CsTl2InBr4 (space group P2/m) by r²SCAN → volume per atom 39.9 Å^3/atom
NaCuS (space group P4/nmm) by PBEsol → volume per atom 16.3 Å^3/atom
Ba$_2$CN$_2$BrI (space group Cm), at 3 GPa by SOGGA → volume per atom 24.9 Å^3/atom
Ti3VIn2 (space group P4/mmm), at 10 GPa by HSE06 → volume per atom 16.3 Å^3/atom
LiTaSe$_2$ (space group P$\bar{6}$m2) by r²SCAN → volume per atom 18.6 Å^3/atom
Zn5S3Te2 (space group R3m) by PET-OMAD-S (machine-learned potential) → volume per atom 22.6 Å^3/atom
MoRh (space group P2$_1$/m) by optB86b-vdW → volume per atom 14.5 Å^3/atom
ReFeNi (space group P3m1) by r²SCAN (remark: not the ground state; doubtful) → volume per atom 12.7 Å^3/atom
Cu$_4$Zn$_3$Al (space group I4/mmm) by WC → volume per atom 12.3 Å^3/atom
LiRuF$_6$ (space group P312), +2% biaxial strain in the (11-20) plane by HSE06 → volume per atom 12.7 Å^3/atom
B33 ZrPd by SOGGA → volume per atom 18.3 Å^3/atom
Pd$_2$AuZn$_6$ (space group P$\bar{6}$2m) by vdW-DF3-opt2 → volume per atom 14.8 Å^3/atom
Cu$_2$HgSiSTe$_2$Se (space group Cm) by PET-OMat-S (machine-learned potential) → volume per atom 25.1 Å^3/atom
InGa$_3$N$_3$Sb (space group P3m1) by r2SCAN+SOC → volume per atom 16.9 Å^3/atom
SrLaO$_4$ (space group Cm), +0.75% biaxial strain in the (100) plane by HSE06 → volume per atom 16.7 Å^3/atom
Cd$_2$SeTe (space group P$\bar{4}$m2) by CHGNet 0.3.0 (machine-learned potential) → volume per atom 33.0 Å^3/atom
Mg$_2$Y$_6$Ga$_3$Si (space group I4mm), -0.8% biaxial strain in the (001) plane by HSE06 → volume per atom 23.7 Å^3/atom
D022 VPt$_3$ (space group I4/mmm), +1.5% uniaxial strain along [110] by r²SCAN → volume per atom 14.8 Å^3/atom [measured: unstrained VPt3 (I4/mmm): volume 14.58 Å³/atom (diffraction)]
SrBi$_2$O$_4$ (space group C2/m), -2% uniaxial strain along [001] by rVV10 → volume per atom 18.3 Å^3/atom
CaFe$_2$Si$_2$ (space group I4/mmm), -2% uniaxial strain along [100] by HSE12 (remark: doubtful) → volume per atom 17.0 Å^3/atom
Ba$_4$Sb$_3$AsO$_{14}$ (space group C2/m) by PBEsol → volume per atom 14.3 Å^3/atom
Al$_2$NP (space group Pmn2$_1$), -2% biaxial strain in the (001) plane by PET-MAD-S 1.6 (machine-learned potential) → volume per atom 14.3 Å^3/atom
SrGa$_2$Ge$_2$ (space group P$\bar{3}$m1) by HSE12 → volume per atom 23.3 Å^3/atom
Mo$_3$Al$_5$ (space group Fmm2) by MACE-MPA-0 (machine-learned potential) → volume per atom 15.2 Å^3/atom